Calculated properties

Formula & Symmetry & Case & Functional & Remark & Result & lab value \\
\hline
NiCuAl2 & Fm-3m & Zn substituting for Al, 1 in 16 & DFT-PBEsol & - & ΔE$_{sub}$ 0.45 eV & - \\
Y$_2$Rh$_2$Zn & Immm & (100)-oriented surface, 10.2 Å film & vdW-DF-cx & - & workfunction 3.60 eV & - \\
SrCa$_2$Au & P4/mmm & neutral Ca vacancy, 32-atom cell, from the pure elements & DFT-PBEsol & - & defect formation energy 1.46 eV & - \\
CoSe & R-3m & sheet, 4 layers & DFT-r2SCAN & - & workfunction 4.48 eV & - \\
ZrCl$_2$I$_2$ & P2/c & - & DD-r2SCANH & - & theoretical largest energy gap near the Fermi level 3.905 eV; theoretical HOMO-LUMO gap 3.905 eV & - \\
Mg$_2$Cd$_2$ZnTe$_5$ & I-4m2 & neutral Te vacancy (next to 4 Cd), 50-atom cell, from the pure elements & SevenNet-l3i5+D3(BJ) (machine-learned potential) & - & defect formation energy 2.03 eV & - \\
ScAgZn$_2$ & Fm-3m & (110)-oriented surface, 4.5 Å film & DFT-r2SCAN & - & E$_{surf}$ 1.19 J/m2 & - \\
Hf$_2$TaMoSi$_2$ & Pmc2$_1$ & neutral Ta self-interstitial, 24-atom cell, from the pure elements & DFT-HSE06 & doubtful: it includes the strain energy of another functional's geometry & defect formation energy 7.33 eV & - \\
CrSCl & P3m1 & sheet, 2 layers & r2SCAN+rVV10 & - & highest spin moment of any atom 2.919 Bohr magnetons; orbital part of the moment on the most strongly magnetic element -0.013 Bohr magnetons & - \\
tetragonal MnV$_2$O$_4$ & I4$_1$/amd & vanadium-site Co, 1 in 8 & DFT-PBEsol & not the ground state & density of states within about 0.4 eV of the Fermi energy 0.763 states/eV per atom; electron spin polarization in an energy window around E$_F$ 68.25 %; total spin moment m$_s$ of the cell 33.7 Bohr magnetons; highest spin moment of any atom 3.872 Bohr magnetons & - \\
LaBS$_3$ & C2/m & B-site Si, 1 in 8 & PET-OMAD-S (machine-learned potential) & - & ΔE$_{sub}$ -0.11 eV & - \\
RuMn$_3$S$_6$ & R-3 & Mn-site Zn (site 1 of 2), 1 in 9 & DFT-r2SCAN & not the ground state & ΔE$_{sub}$ 0.92 eV & - \\
Cr8Ru5 & R-3m & (10-11) surface, 11.8 Å film & DFT-r2SCAN & - & E$_{surf}$ 3.10 J/m2 & - \\
Zr$_2$SnS$_6$ & P-3m1 & neutral Sn-on-S antisite (site 2 of 3), 36-atom cell, from the pure elements & HSE06+D3(BJ) & doubtful: it includes the strain energy of another functional's geometry & defect formation energy 1.98 eV & - \\
Ga$_4$Se$_3$S & Pmc2$_1$ & neutral Ga vacancy (site 3 of 4), 32-atom cell, from the pure elements & r2SCAN+D3(BJ) & - & defect formation energy 2.74 eV & - \\
Ca$_3$Cd$_4$ & Immm & - & DFT-r2SCAN & - & B$_0$ 33 GPa & - \\
Y$_5$Sc$_4$Rh$_4$ & I4/m & (101)-oriented surface, 7.8 Å film & DFT-PBEsol & - & E$_{surf}$ 1.10 J/m2 & - \\
Zr$_3$Mn$_2$Au & P4/mmm & neutral Mn-on-Zr antisite (13-fold site), 24-atom cell & DFT-PBEsol & - & density of states within about 0.4 eV of the Fermi energy 0.920 states/eV per atom; electron spin polarization in an energy window around E$_F$ 7.31 %; total spin moment m$_s$ of the cell 3.008 Bohr magnetons; highest spin moment of any atom 3.348 Bohr magnetons & - \\
Ti$_9$NbZn$_2$ & P4/mmm & - & DFT-r2SCAN & - & density of states within about 0.4 eV of the Fermi energy 1.228 states/eV per atom & - \\
CaYCu2Ge2 & P-3m1 & - & r2SCAN+SOC & - & density of states within about 0.4 eV of the Fermi energy 0.468 states/eV per atom & - \\
NbPd$_{14}$Al & P4/mmm & neutral Pd vacancy (site 4 of 5), 32-atom cell, from the pure elements & r2SCAN+SOC & doubtful: it includes the strain energy of another functional's geometry & defect formation energy 1.22 eV & - \\
HfNbMn$_2$ & P4/mmm & - & DFT-PBEsol & - & lowest Γ-point phonon frequency excluding acoustic modes (imaginary reported as negative) 100.1 cm-1 & - \\
Ag$_2$SiSeTe$_2$ & Cmc2$_1$ & - & DFT-PBEsol & doubtful: the gap is so narrow that the bands may be inverted & CBM effective mass 0.08 m_e & - \\
Mg2TaPt3 & P4/mmm & Cd substituting for Mg, 1 in 8 & r2SCAN+SOC & - & density of states within about 0.4 eV of the Fermi energy 0.417 states/eV per atom & - \\
V$_5$Au & Cmmm & (100)-oriented surface, 8.7 Å film & r2SCAN+SOC & - & density of states within about 0.2 eV of the Fermi energy 1.171 states/eV per atom & - \\
MgPt$_4$Ni$_2$Pd$_2$ & Imm2 & - & DFT (LDA) & - & total magnetic moment per atom 0.02 μ_B/atom & - \\
Pt4S2Se3Te3 & Pm & I substituting for Te (site 2 of 3), 8.33% I & HISS & - & density of states within about 0.4 eV of the Fermi energy 0.205 states/eV per atom & - \\
wolframite-type ScNbO$_4$ & P2/c & Sc-site Hf, 1 in 4 & DFT-HSE06 & - & theoretical largest energy gap near the Fermi level 3.837 eV; theoretical HOMO-LUMO gap 0.765 eV; total spin moment m$_s$ of the cell 1 Bohr magnetons; highest spin moment of any atom 0.525 Bohr magnetons & undoped ScNbO4 (monoclinic wolframite-type, P2/c): band gap 4.8 eV (powder, UV-vis diffuse reflectance) \\
CsBr$_2$F & P4/mmm & - & DFT (LDA) & - & mean atomic volume 30.4 Å3/atom & - \\
Co$_2$Ni$_2$GeSi$_3$ & Fmm2 & (110)-oriented surface, 6.6 Å film & DFT-PBEsol & - & average nearest-neighbor distance 2.303 Å; slab thickness d between the centres of the outermost atoms 4.678 Å; separation of the closest pair of atoms 2.217 Å & - \\
A15 V$_3$Pd & - & Pd-site Rh, 1 in 8 & DFT-PBEsol & - & density of states within about 0.4 eV of the Fermi energy 1.298 states/eV per atom & - \\
La$_6$PtSe$_5$ & C2/m & (010)-oriented surface, 19.1 Å film & r2SCAN+SOC & - & workfunction 2.48 eV & - \\